Simulation summary

Formula  Space group  Case  experiment  Theory  Remark  Result
tetragonal spinel cupric chromite  -  -  saturation moment per atom 0.071 μB (tetragonal spinel (c/a < 1), approximate)  r²SCAN+rVV10  -  net magnetic moment μ 0.00 μ_B/atom
ZrCoGe  Pnma  -  -  DFT (r2SCAN)  -  formation energy from the elements -0.68 eV per atom
Zr5Si4  #62  -  -  DFT (r2SCAN)  -  B_0 138 GPa
CaTiGeO5  #15  -  -  DFT (r2SCAN)  -  ε_∞ (r2SCAN) 4.32
BaMg26Se27  #225  -  -  r²SCANh  -  V/N 21.0 Å^3/atom
sulphotsumoite (Bi3Te2S)  -  Ca at an interstitial site  -  a hydrogen-like model (on r²SCAN+rVV10's band mass)  a hydrogen-like estimate  depth of the donor charge transition level from the CBM 0.00 eV; distance of the deepest charge transition level from the closer band edge 0.00 eV
tetragonal indium(II) telluride(100) slab  #140  -  -  RPBE  relaxed again to a volume 9% larger than its try's  S adsorption energy (RPBE) 0.49 eV
BaAc5Te8  #82  -  -  r²SCAN+rVV10  -  volumetric mass density 7.60 g/cm^3; energy above the convex hull of competing phases -16 meV atom⁻¹; E_coh 4.91 eV per atom; D(E_F) 0.56 per eV per atom
PbMg11Zn24O36  #42  -  -  r²SCANh  -  formation energy from the elements -1.99 eV per atom
Y3CoO6  #36  -  -  r²SCAN+rVV10  -  closest approach in energy of the top valence band to the next lower band around the VBM 0.00 eV; smallest principal effective mass of holes 19.09 mₑ; energy separation between the VBM and the opposite-spin valence band edge 0.63 eV; energy separation to the next band at the valence band maximum 0.01 eV
KV4O9  Pc  -  -  r²SCAN+U  -  modulus of rigidity 26 GPa; elastic modulus 62 GPa
Li5Sr3Cd2  #65  -  -  r²SCAN+rVV10  -  surface energy weighted by Wulff facet area fractions 0.50 J m⁻²; area fraction of the dominant facet family in the Wulff shape 31 %; flatness of the minimum-surface-energy crystal shape 1.138; elongation of the equilibrium morphology 1.1; sphericity (Wulff construction) 0.94; energy of formation of a 5 nm nanocrystal 0.031 eV per atom
Zr3Bi  #82  -  -  DFT (r2SCAN)  -  average energy of a set of vacancies 1.72 eV
In12V3WO28  #44  -  -  DFT (r2SCAN)  -  V/N 12.1 Å^3/atom
CoSi26C27  #216  -  -  DFT (r2SCAN)  -  maximum magnetic moment on an individual atom 0.95 μB; μ_0M 0.02 T; absolute spin polarisation at the Fermi level 100 %; lowest energy among non-FM spin configurations, referenced to FM 63 meV per magnetic atom
Th2SiCl2  #164  -  -  r²SCAN+D4  -  sliding energy barrier 1.85 meV Å⁻²; interlayer slip barrier (harder-to-shear interface if there are two) 1.85 meV Å⁻²
ordered Ta0.5Nb0.5ON  #12  -  -  DFT (r2SCAN)  -  formation energy from the elements -2.05 eV per atom
Ca2SeI2  #166  -  -  HSE06+D3  -  theoretical lowest direct bandgap 4.47 eV; theoretical fundamental gap including spin–orbit effects 3.34 eV; volumetric mass density 4.25 g/cm^3; energy above the convex hull of competing phases 15 meV atom⁻¹
orthorhombic GeS2  Fdd2  -  -  r²SCAN+rVV10  -  net magnetic moment μ 0.00 μ_B/atom
CoGaAl  Pmmm  -  -  DFT (r2SCAN)  -  volumetric mass density 5.90 g/cm^3; energy above the convex hull of competing phases 76 meV atom⁻¹; E_coh 4.00 eV per atom; D(E_F) 0.46 per eV per atom
cobalt(IV) oxide (CoO2)  #87  -  -  DFT (r2SCAN)  -  B_0 155 GPa
Sc2NiAl8  P4/mmm  interstitial B  -  DFT (r2SCAN)  -  B–host binding energy for a single guest atom -1.36 eV; excess volume of the cell with one added B atom over the pristine cell 12.3 Å3; M_tot(host cell + one B atom) − M_tot(host cell) 0.00 μB
Cr2B3  Cmcm  no spin  Cr2B3 (Cmcm): volume 8.10 Å³/atom (diffraction)  DFT (r2SCAN)  -  V/N 7.7 Å^3/atom
Li3Ga(BO3)2  #2  -  -  r²SCAN, with faces that a learned potential relaxed and DFT didn't  -  formation energy of a 5 nm nanoparticle from MLIP-relaxed slabs (no DFT relaxation) -2.376 eV per atom